Ba2LaRuO6 (R-3) by HSE06 (remark: not the ground state) → computed band-gap energy 2.24 eV
B$_2$PAs (P$\bar{4}$m2), +1.5% (100) biaxial strain, out-of-plane dimension fixed by GLLB-SC → computed band-gap energy 1.50 eV
CuIn3P2Te2 (P-4m2) by r2SCAN (remark: without LO-TO splitting) → highest Γ-point phonon frequency 310 cm^-1
Cu$_4$Zn$_2$Si$_2$SeS$_7$ (Pm) by r2SCAN (remark: doubtful) → m$_h$* (harmonic average over directions) 0.756 m_e
MoS$_3$ (Imma) by TASK → N(E) within ~0.2 eV of E$_F$ 0.592 states/eV per atom
Pb$_2$SnS$_3$ (Immm), +1.5% equibiaxial strain in (010) by HSE06 → longest Pb–X distance (X = first-shell neighbor) 3.046 Å, out-of-plane strain normal to (010) -0.374 %
Ti$_8$Mo$_2$NiPt (I4/mmm), -1.5% equibiaxial strain in (100) by r2SCAN → V/N 15.5 Å³/atom
Ge$_2$Si (Imm2), uniaxially strained by -4.5% along [001] by PBEsol → lattice parameter a 4.004 Å, b-axis lattice constant 12.00 Å, c-axis length 5.326 Å, calculated density 4.498 g/cc, average nearest-neighbor distance ⟨d$_{NN}$⟩ 2.392 Å, shortest Ge–neighbor distance in the first coordination shell 2.384 Å
Ag$_2$InGaO$_4$ (P$\bar{6}$m2) by r2SCAN (remark: doubtful) → c-axis κ$_{lat}$ at 300 K 13.34 W/mK
GeSiC (Imm2), uniaxially strained by -1.5% along [100] by HSE12 (remark: doubtful) → computed band-gap energy 0.38 eV
PtZnGe$_4$N$_4$ (P4$_2$/mcm) by r2SCAN (remark: doubtful: two programs disagree under PBEsol) → softest optical mode frequency at q = 0 (negative if unstable) -94.60 cm^-1
SrCaCd (P4/nmm) by PET-MAD-S 1.6 (machine-learned potential) → softest optical mode frequency at q = 0 (negative if unstable) 58.20 cm^-1
SrMn$_2$Bi$_2$ (P$\bar{3}$m1) by PBEsol (remark: not the ground state) → elastic stiffness constant C$_{13}$ 28.10 GPa, elastic stiffness constant C$_{33}$ 63.47 GPa, elastic stiffness constant C$_{44}$ 16.01 GPa, largest local magnetic moment (spin contribution) 4.104 Bohr magnetons, Poisson's ratio (Hill) 0.322, longitudinal wave velocity of the polycrystalline aggregate 2.406 km s⁻¹
PtNi$_2$Si$_2$ (P4/mbm) by MACE-MPA-0 (machine-learned potential) (remark: without LO-TO splitting) → highest Γ-point phonon frequency 350 cm^-1
BaCa3Se4 (Cmmm) by PBEsol → softest optical mode frequency at q = 0 (negative if unstable) 67.55 cm^-1, one-third of the trace of the high-frequency dielectric tensor 5.836, n$_{avg}$ (long-wavelength limit, mean over directions) 2.416
YLu$_2$F$_3$Br$_6$ (C2/m) by r2SCAN+D3(BJ) → V/N 27.7 Å³/atom
Rb$_2$ThAu$_2$S$_4$ (C2/m) by mTASK → average electron effective mass 0.64 m_e
PdCuSc$_2$ (Fm$\bar{3}$m) by r2SCAN → calculated density 6.151 g/cc, average nearest-neighbor distance ⟨d$_{NN}$⟩ 2.835 Å, lattice parameter a 6.547 Å, average Sc-site bond length (8 nearest neighbors) 2.835 Å
ordered HgS$_{0.5}$Se$_{0.5}$ (R3m) by PBEsol → V/N 27.1 Å³/atom
NaHg$_2$GaS$_4$ (I$\bar{4}$2m), in the AgHg$_2$GaS$_4$ lattice by r2SCAN → computed minimum vertical band gap 1.308 eV
BeZn$_3$SeTe$_3$ (Cm) by PBEsol → V/N 25.0 Å³/atom
Cu2GeTe3 (Imm2), -2% biaxial strain in the (010) plane by PET-MAD-S 1.6 (machine-learned potential) → softest optical mode frequency at q = 0 (negative if unstable) 50.93 cm^-1
MnOsAl (P4/nmm) by r2SCAN (remark: without LO-TO splitting) → highest Γ-point phonon frequency 392 cm^-1
Ta3Ru (P4/mmm) by HSE06 → ΔH$_f$ -0.40 eV atom⁻¹
TiHg (P4/nmm) by optB88-vdW → V/N 18.7 Å³/atom; vs observed: TiHg (P4/mmm): volume 18.29 Å³/atom (diffraction)
HfZrS$_3$Se (Pm), uniaxially strained by +2% along [001] by rVV10 → softest optical mode frequency at q = 0 (negative if unstable) 56.02 cm^-1
Cd$_5$HgS$_4$Te$_2$ (P1) by Stillinger-Weber (force field) → bulk modulus K 54 GPa
Zr$_4$GaSnC$_2$ (P$\bar{6}$m2) by MS-B86bl → ΔH$_f$ -0.86 eV atom⁻¹
HfMnIrRh (F-43m) by HSE06 → ΔH$_f$ -0.97 eV atom⁻¹
V$_2$TaNbN$_4$ (P3m1) by SevenNet-l3i5 (machine-learned potential) → softest optical mode frequency at q = 0 (negative if unstable) 62.70 cm^-1
ordered Si$_{0.125}$Ge$_{0.875}$ (R3) by WC → N(E) within ~0.2 eV of E$_F$ 0.218 states/eV per atom
GaAlSb2 (R3m) by HSE06 → computed minimum vertical band gap 0.970 eV